* CsKO (No. 216): r²SCAN+rVV10 density 4.09 g/cm³, energy relative to the most stable decomposition products 68 meV per atom, atomization energy per atom 2.65 eV/atom
* Na3SbS4 (I-43m): r²SCAN with independent particles and HSE06's gap, where absorption reaches 1 per μm (remark: by direct transitions alone, 0.49 eV above the indirect gap) threshold energy hν for an absorption coefficient of 1 per micron 3.60 eV
* ScTaO2F4 (Amm2): r²SCAN+rVV10 mean atomic volume 15.5 Å³ per atom
* Ba5Tl2In3Pb (P-6m2): r²SCAN energy relative to the most stable decomposition products 34 meV per atom, density of states at the Fermi level 0.33 per eV per atom
* CsErCdTe3 (No. 63): r²SCAN density 5.81 g/cm³, energy relative to the most stable decomposition products -16 meV per atom; vs experimental value: density 6.016 g/cm³ (orthorhombic, X-ray density)
* Mg2Hg2In (I4mm), wavelength: 250, thickness: 10: PBE minimum principal-axis plasma energy ħω_p,min 7.67 eV, reflectance R at λ = 250 nm 84 %, quasi-static Q_LSPR (−ε1/ε2) at 250 nm 4.47, L* 95, a* (+ red, − green) 0.00, CIE b* 0.00
* CsInSi2S6 (I4/mcm): HSE06 theoretical electronic band gap 2.91 eV
* ThAuSi (No. 187): PBEsol lowest principal resistivity ρ_min at 300 K (phonon scattering only) 78.22 μΩ-cm, maximum-to-minimum directional resistivity ratio 1.28, electron-phonon resistivity at 77 K in the Ziman approximation 19.40 μΩ-cm, phonon-limited (1/ρ)(dρ/dT) at T = 300 K 0.35 % per K, electron momentum relaxation time at 300 K (Drude model) 4.2 fs, Drude plasma frequency ωp from PBEsol 3.56 eV
* BaMnAsF (No. 129): r²SCAN+rVV10 electron DOS mass 5.84 m_0, m*e along the lightest axis 2.00 m_0, maximum directional electron effective mass 12.96 m_0, CB to CB+1 separation ΔE at the CBM k-point 0.00 eV, valence-band DOS effective mass 3.34 m_0, hole effective mass in the lightest direction 0.48 m_0
* Lu2RhCl2 (No. 164): r²SCAN+rVV10 mean atomic volume 23.2 Å³ per atom
* Na3Mg3CuPb2 (No. 189): r²SCAN density 4.73 g/cm³, energy relative to the most stable decomposition products 151 meV per atom, atomization energy per atom 2.06 eV/atom, density of states at the Fermi level 0.43 per eV per atom
* CsNa2HSe2 (No. 107): PBE density 3.32 g/cm³, energy relative to the most stable decomposition products 28 meV per atom, atomization energy per atom 2.60 eV/atom
* PdHgPb (F-43m), compare: mixture: PBE against the same mixture PBE energy relative to the mixture of competing phases 27 meV per atom
* TbAuSi (P63mc): r²SCAN ΔEf -0.92 eV/atom
* Li3Th2AgSi4 (C222): r²SCAN density 6.29 g/cm³, energy relative to the most stable decomposition products 4 meV per atom, atomization energy per atom 4.32 eV/atom, density of states at the Fermi level 0.32 per eV per atom
* Ti2CrFe4Be (No. 123): phonons alone in r²SCAN, at 300 K r2SCAN electron mean free path at 300 K 20.5 nm
* V2O5 (No. 43): r²SCAN mean atomic volume 18.2 Å³ per atom; vs experimental value: V2O5 (Pmmn): volume 12.65 Å³/atom (diffraction)
* SrLuInTe3 (No. 12): HSE06 ΔEf -1.32 eV/atom
* ZrNbB4 (No. 191): phonons alone in PBEsol, at 300 K 300 K mean free path of conduction electrons 16.6 nm
* SrCd2SbAs (No. 11): HSE06 theoretical smallest direct band-gap energy Eg,dir 0.70 eV
* Cu8Sn (No. 139): r²SCAN density 9.19 g/cm³, energy relative to the most stable decomposition products 39 meV per atom, atomization energy per atom 3.79 eV/atom, density of states at the Fermi level 0.29 per eV per atom
* Zr3Ir3BeP2 (P-62m): PBEsol, Reuss's bound at 300 K PBEsol Reuss bulk modulus KR at 300 K 223 GPa
* Tl5TaO5 (No. 36): r²SCAN magnetization M 0.00 μB/atom
* CsPt3TlPb3 (R-3m): r²SCAN theoretical electronic band gap 0.00 eV
* Mg2Ti3B2O4 (No. 166): r²SCAN ΔEf -2.31 eV/atom
* Zn2PI (No. 122): r²SCAN+rVV10 theoretical smallest direct band-gap energy Eg,dir 2.40 eV
* SmNb17O44 (No. 82): r²SCAN (remark: without LO-TO splitting) highest-frequency Γ mode without LO–TO splitting 1001 cm⁻¹
* ScZrPt2 (No. 225), compare: mixture: PBEsol GGA-PBEsol atomic volume 17.80 Å³ per atom, energy of formation ΔEf (GGA-PBEsol) -1.059 eV/atom
* LaTh2 (Immm): PBEsol with the coupling to phonons Sommerfeld coefficient 18.57 mJ/(mol K²)
* NaCaSb (P63/mmc): r²SCAN+rVV10 (remark: without LO-TO splitting) highest-frequency Γ mode without LO–TO splitting 205 cm⁻¹
* SrGaGeH (No. 156): PBE density 4.88 g/cm³, energy relative to the most stable decomposition products -36 meV per atom, atomization energy per atom 3.04 eV/atom
* Cs4RbAu2Cl3 (No. 123): HSE06 theoretical smallest direct band-gap energy Eg,dir 2.67 eV